{"compound": "Cd3Mg3SeTe5", "space_group": "Cm", "method": "PET-OMat-S (machine-learned potential)", "average volume per atom [A^3/atom]": 34}
{"compound": "Ba2HfVS6", "space_group": "P-3m1, No. 164", "method": "DFT-PBE", "average volume per atom [A^3/atom]": 24}
{"compound": "Sr3Zr3In2N2", "space_group": "P-4m2", "method": "PET-OMat-S (machine-learned potential)", "average volume per atom [A^3/atom]": 23}
{"compound": "HgZnSeTe", "space_group": "Pmm2, No. 25", "method": "PBE+D3(BJ)", "average volume per atom [A^3/atom]": 29}
{"compound": "NbReTe4", "space_group": "P-6m2, No. 187", "method": "rev-vdW-DF2", "average volume per atom [A^3/atom]": 26}
{"compound": "ordered InP0.25As0.75", "space_group": "R3m, No. 160", "system": "-1.2% uniaxial strain along [11-20]", "method": "DFT (r2SCAN)", "average volume per atom [A^3/atom]": 28}
{"compound": "Ba2Hf2P3Br3", "space_group": "P-6m2", "method": "PET-OMat-S (machine-learned potential)", "average volume per atom [A^3/atom]": 28}
{"compound": "tetragonal platinous sulfide", "method": "DFT (r2SCAN)", "average volume per atom [A^3/atom]": 19, "experimental value": "volume 18.36 Å³/atom (diffraction)"}
{"compound": "tetragonal strontium hafnium oxide", "space_group": "I4/mcm, No. 140", "system": "+0.75% uniaxial strain along [100]", "method": "PET-OMat-S (machine-learned potential)", "average volume per atom [A^3/atom]": 14}
{"compound": "Ga2AsBr", "space_group": "P-6m2", "method": "DFT (LDA)", "average volume per atom [A^3/atom]": 29}
{"compound": "Fe3Co2Ni7", "space_group": "P-4m2, No. 115", "system": "-2.4% biaxial strain in the (001) plane", "method": "MEAM (force field)", "average volume per atom [A^3/atom]": 11}
{"compound": "YScInN3", "space_group": "Cmcm, No. 63", "method": "DFT-PBE", "average volume per atom [A^3/atom]": 13}
{"compound": "CaPbTi2O6", "space_group": "P4/mmm", "method": "revPBE", "average volume per atom [A^3/atom]": 12}
{"compound": "CaPt2Al9", "space_group": "P6/mmm, No. 191", "system": "-1% biaxial strain in the (0001) plane", "method": "DFT-PBE", "average volume per atom [A^3/atom]": 19}
{"compound": "PbZnSeTe", "space_group": "P3m1, No. 156", "method": "PET-MAD-S 1.6 (machine-learned potential)", "average volume per atom [A^3/atom]": 34}
{"compound": "TlSe (thallium monoselenide)", "space_group": "F-43m, No. 216", "method": "DFT (r2SCAN)", "average volume per atom [A^3/atom]": 37, "experimental value": "TlSe (I4/mcm): volume 28.02 Å³/atom (diffraction)"}
{"compound": "Cr3TiN", "space_group": "R-3m", "method": "MACE-MPA-0 (machine-learned potential)", "remark": "doubtful", "average volume per atom [A^3/atom]": 11}
{"compound": "Ca3P2As4Cl4", "space_group": "P3m1, No. 156", "method": "optB88-vdW", "average volume per atom [A^3/atom]": 25}
{"compound": "Ti3CrN4", "space_group": "Pm-3m", "method": "DFT-PBEsol", "average volume per atom [A^3/atom]": 9}
{"compound": "CoNiO2", "space_group": "P2/m, No. 10", "system": "-3% biaxial strain in the (010) plane", "method": "CHGNet 0.3.0 (machine-learned potential)", "average volume per atom [A^3/atom]": 9}
{"compound": "Ag2O3 (silver sesquioxide)", "space_group": "Pn-3m, No. 224", "method": "TPSS", "average volume per atom [A^3/atom]": 13, "experimental value": "Ag2O3 (Fdd2): volume 12.36 Å³/atom (diffraction)"}
{"compound": "Cu", "space_group": "Fm-3m", "method": "optB86b-vdW", "average volume per atom [A^3/atom]": 12, "experimental value": "volume 11.79 Å³/atom (293 K, diffraction)"}
{"compound": "TiVO4", "space_group": "P-42_1m, No. 113", "system": "+1.5% biaxial strain in the (100) plane", "method": "MACE-MPA-0 (machine-learned potential)", "average volume per atom [A^3/atom]": 11}
{"compound": "L12 PtNi3", "method": "DFT-PBE", "average volume per atom [A^3/atom]": 12}